Computed values

- NaLiNb₂O₆ (space group R3), Zn at the Li position, substitution level 1/4: DFT (PBE) theoretical width of the largest electronic gap close to EF 2.566 eV, theoretical highest occupied to lowest unoccupied eigenvalue gap 0.000 eV
- InGaAlAs3 (space group Imm2): DFT (PBE) theoretical width of the largest electronic gap close to EF 0.274 eV, theoretical highest occupied to lowest unoccupied eigenvalue gap 0.274 eV
- GeC₃O₈ (space group C2), N at the O position (site 4 of 4), 6.25% N substitution: HSE06@PBE theoretical width of the largest electronic gap close to EF 3.636 eV, theoretical highest occupied to lowest unoccupied eigenvalue gap 2.321 eV, total spin magnetic moment of the cell 1 μB, largest atomic spin magnetic moment 0.278 μB
- SnSi₄Ge₅ (space group Cm), neutral Sn antisite on the Si site (site 4 of 4), 30-atom supercell: DFT (PBEsol) (remark: doubtful: the k-points may have missed a band edge, or a crossing of bands) theoretical width of the largest electronic gap close to EF 0.270 eV, theoretical highest occupied to lowest unoccupied eigenvalue gap 0.270 eV
- Cd₂SeTe (space group P3m1): HSEsol theoretical width of the largest electronic gap close to EF 0.922 eV, theoretical highest occupied to lowest unoccupied eigenvalue gap 0.922 eV
- GeC7 (space group P-43m), neutral C vacancy (next to 3 C and 1 Ge), 64-atom cell: DFT (r2SCAN) (remark: doubtful: the moment doesn't fit the electron count, so bands are partly filled on this k-mesh) theoretical width of the largest electronic gap close to EF 1.775 eV, theoretical highest occupied to lowest unoccupied eigenvalue gap 0.000 eV
- W₂Mo₂Se₅Te₃ (space group Cm), neutral Te antisite on the Se site (site 1 of 5), 24-atom supercell: HSE06@PBE theoretical width of the largest electronic gap close to EF 1.173 eV, theoretical highest occupied to lowest unoccupied eigenvalue gap 1.173 eV
- CsRbTeBr6 (space group F-43m), neutral Rb vacancy, 36-atom cell: PBE+D3 theoretical width of the largest electronic gap close to EF 2.035 eV, theoretical highest occupied to lowest unoccupied eigenvalue gap 0.000 eV
- stishovite (SiO2) (space group P42/mnm), neutral O vacancy, 24-atom cell: DFT (PBE) theoretical width of the largest electronic gap close to EF 3.454 eV, theoretical highest occupied to lowest unoccupied eigenvalue gap 3.454 eV [measured: undoped SiO2 (P42/mnm): optical gap = 8.75 eV (single crystal, 290 K, optical absorption threshold)]
- SnSiO₄ (space group P2₁): PBE+D3 theoretical width of the largest electronic gap close to EF 2.996 eV, theoretical highest occupied to lowest unoccupied eigenvalue gap 2.996 eV
- YSc₂InN₄ (space group I-4m2): DFT (PBE) theoretical width of the largest electronic gap close to EF 0.766 eV, theoretical highest occupied to lowest unoccupied eigenvalue gap 0.766 eV
- GeSiO4 (space group Pc): DFT (r2SCAN) theoretical width of the largest electronic gap close to EF 5.436 eV, theoretical highest occupied to lowest unoccupied eigenvalue gap 5.436 eV